Simulation summary

Crystal & Space group & System & experiment & Theory & Remark & Highest-frequency Γ mode without LO–TO splitting [cm^-1] \\
\hline
CuIrSnZn & No. 119 & - & - & PET-OMAD-S (machine-learned potential) & without LO-TO splitting & 193 \\
Ni$_{3}$Y$_{2}$Zn & No. 166 & - & - & PBEsol & without LO-TO splitting & 260 \\
ordered Sn$_{0.25}$Si$_{0.25}$Ge$_{0.5}$ & No. 26 & - & - & r²SCAN & without LO-TO splitting & 390 \\
AlN$_{3}$W & No. 40 & - & - & PET-OMAD-S (machine-learned potential) & without LO-TO splitting & 1157 \\
Mg4TaPN6 & Cm & - & - & PBEsol & without LO-TO splitting & 922 \\
K$_{2}$O$_{2}$Zn & No. 139 & - & - & PBEsol & without LO-TO splitting & 756 \\
AuRuZn$_{2}$ & No. 225 & - & - & HSE06 & without LO-TO splitting & 201 \\
L10 PtV & - & ε_[001] = +2%, uniaxial & - & PBEsol & without LO-TO splitting & 217 \\
C$_{4}$MoVW$_{2}$ & No. 160 & - & - & PBEsol & without LO-TO splitting & 709 \\
AuPSr$_{2}$ & No. 225 & - & - & PET-MAD-S 1.6 (machine-learned potential) & without LO-TO splitting & 159 \\
GeInSbSe & P3m1 & on the lattice of GeGaSbSe & - & BEEF-vdW & without LO-TO splitting & 253 \\
CCa$_{2}$Co$_{2}$Ge$_{2}$ & No. 12 & - & - & PET-OMat-S (machine-learned potential) & without LO-TO splitting & 905 \\
CuO$_{6}$V$_{2}$ & No. 2 & ε_[001] = +1%, uniaxial & - & r²SCAN & without LO-TO splitting & 962 \\
B20 MnSi & - & - & highest zone-centre phonon = 452 cm⁻¹ (single crystal, 17 K, Raman scattering) & HSE06 & doubtful; without LO-TO splitting & 414 \\
HfSe$_{2}$ & No. 62 & - & - & r²SCAN & without LO-TO splitting & 220 \\
Cu$_{6}$S$_{4}$Se$_{4}$SnW & No. 44 & +2.4% (010) biaxial strain & - & r²SCAN & without LO-TO splitting & 427 \\
K2NiBr5 & I4mm & - & - & PBEsol & without LO-TO splitting & 283 \\
GaIr$_{2}$Zn & No. 225 & - & - & r²SCAN & without LO-TO splitting & 221 \\
As$_{2}$SSe$_{2}$ & No. 166 & -1.5% (0001) biaxial strain & - & rVV10 & without LO-TO splitting & 254 \\
Mg2SSe & I41/amd & at 2 GPa & - & SevenNet-l3i5 (machine-learned potential) & without LO-TO splitting & 271 \\
PbHg3TeSe3 & Cm & - & - & PET-OMat-S (machine-learned potential) & without LO-TO splitting & 150 \\
Pt3S2Se4 & P-3m1 & - & - & rVV10 & without LO-TO splitting & 298 \\
ordered Cs$_{0.5}$Rb$_{1.5}$TlInTe$_{2}$ & No. 6 & - & - & PBEsol & without LO-TO splitting & 126 \\
C$_{4}$MoSi$_{2}$Ti$_{5}$ & No. 156 & - & - & PBEsol & without LO-TO splitting & 687 \\